Calculated properties

Formula  Symmetry  System  Functional  Remark  Result  observed
LiOH  P4/nmm  +2% biaxial strain in the (001) plane, other dimensions held  HSE06@PBE  -  calculated bandgap energy 6.07 eV  -
Ti2CoCu  P4/mmm  +1% uniaxial strain along [100]  GGA-PBEsol  -  volume 13.3 A^3/atom  -
SnSi5C6  R3  -1.6% biaxial strain in the (0001) plane  GFN1-xTB (tight binding)  -  conduction-band effective mass 0.61 mₑ  -
ScAlN2  R-3m  +3% uniaxial strain along [11-20]  PET-OMat-S (machine-learned potential)  -  lowest q = 0 optical phonon frequency ν_opt (minus sign if imaginary) 185.2 cm^-1  -
2H-copper scandium oxide  P6_3/mmc, No. 194  -  GLLB-SC  -  calculated bandgap energy 4.49 eV  CuScO2 (phase not stated): optical gap 3.3 eV
YScN2  Cm  -  GGA-PBE  doubtful: it includes the strain energy of another functional's geometry  total-energy difference E − E(ordered C2/m) -4.114 meV per atom  -
Au3Ba2Sb3O8  R32, No. 155  -  GGA-PBE  -  near-Fermi-level density of states (DOS, window half-width ≈ 0.4 eV) 0.377 states/eV per atom  -
antimony sulfide  C2/m, No. 12  -  HSE  -  calculated bandgap energy 1.41 eV  Sb2S3 (orthorhombic stibnite, Pnma): band gap 1.7 eV (single crystal, optical absorption)
GeTiCSn  P3m1, No. 156  -  PET-OMAD-S (machine-learned potential)  -  elastic modulus C44 26.37 GPa; Poisson's ratio (Voigt–Reuss–Hill average) 0.356; longitudinal wave speed c_L in a polycrystal 4.720 km/s; transverse sound velocity v_t of the polycrystalline aggregate 2.229 km/s; Debye temperature (elastic) 284.0 K  -
gallium phosphide  -  -  PBE+D3(BJ)  -  bulk modulus K 86 GPa  bulk modulus 87.4 GPa (zincblende, EXAFS)
tetramanganese nitride  Pm-3m, No. 221  -  r²SCAN  -  magnetic moment per atom 2.17 μ_B/atom  saturation moment per atom 0.2 μB (0 K)
ScZnAlO4  R3m  -3% biaxial strain in the (0001) plane, other dimensions held  GGA-PBEsol  -  strain-induced change in total energy 28.71 meV per atom; half-trace of the in-plane stress tensor (compression negative) -14.74 GPa  -
phosphorus  Cmce, No. 64  -  r2SCAN+D3(BJ)  -  volume 19.4 A^3/atom  volume 19.03 Å³/atom (293 K, diffraction)
CoTiSi  Pnma, No. 62  uniaxial strain ε = +3% along [010]  GGA-PBE  -  volume 13.2 A^3/atom  -
SnSi3O8  Pmm2, No. 25  +2% [001] uniaxial strain, lateral dimensions fixed  GGA-PBE  -  directionally averaged hole effective mass (harmonic mean) 1.382 mₑ; strain-induced change in total energy 6.373 meV per atom; uniaxial stress (+ tensile, − compressive) 10.89 GPa  -
Mn2Pb3Si4O14  P321, No. 150  -  r²SCAN  -  magnetic moment per atom 0.35 μ_B/atom  -